First-principles data

formula & symmetry & method & bulk modulus B_0 [GPa] & experiment \\
\hline
monoclinic NaAgNb6O16 & No. 5 & MACE-MPA-0+D3(BJ) (machine-learned potential) & 105 & - \\
cubic VCr3 & No. 225 & DFT-PBEsol & 263 & - \\
tetragonal HfNi2B2 & No. 139 & SevenNet-l3i5 (machine-learned potential) & 206 & - \\
monoclinic Nb4CN3 & No. 6 & DFT-PBEsol & 281 & - \\
trigonal Al2GaN2As & No. 156 & DFT-PBEsol & 121 & - \\
scheelite-type BaMoO4 & I41/a & DFT-r2SCAN & 64 & bulk modulus 56 GPa (scheelite, high-pressure synchrotron powder X-ray diffraction) \\
monoclinic TlCdInI2Br4 & No. 5 & DFT-PBEsol & 17 & - \\
tetragonal Ru4PdSi5 & No. 123 & PET-MAD-S 1.6 (machine-learned potential) & 208 & - \\
rhombohedral Zn2BiS & No. 166 & AM05 & 74 & - \\
rhombohedral Sc2InYN4 & No. 160 & PET-OMat-S (machine-learned potential) & 173 & - \\
CdHg4S5 & I-4 & Stillinger-Weber (force field) & 67 & - \\
Y3AuZn2 & P4/mmm & MACE-MPA-0 (machine-learned potential) & 65 & - \\
CaRhNiGa2 & I-4m2 & DFT-PBEsol & 97 & - \\
cubic HfAuAl & No. 216 & PET-OMAD-S (machine-learned potential) & 136 & - \\
orthorhombic CaPbTi2O6 & No. 25 & DFT-PBEsol & 71 & - \\
rhombohedral RaB2H6 & No. 160 & PET-MAD-S 1.6 (machine-learned potential) & 22 & - \\
monoclinic Al6P3SbAs2 & No. 8 & MACE-MPA-0 (machine-learned potential) & 81 & - \\
trigonal TiZnB & No. 164 & DFT-PBEsol & 135 & - \\
orthorhombic ScPO4 & No. 65 & DFT-PBEsol & 227 & - \\
cubic ScPtCoIn & No. 216 & GAM & 114 & - \\
monoclinic InAlS2 & No. 8 & r²SCAN+rVV10 & 28 & - \\
trigonal HfTiOS & No. 164 & DFT-PBEsol & 181 & - \\
monoclinic Cu2ZnI3Cl & No. 8 & DFT (LDA) & 32 & - \\
ZnWS4 & C2/c & r²SCAN+rVV10 & 34 & - \\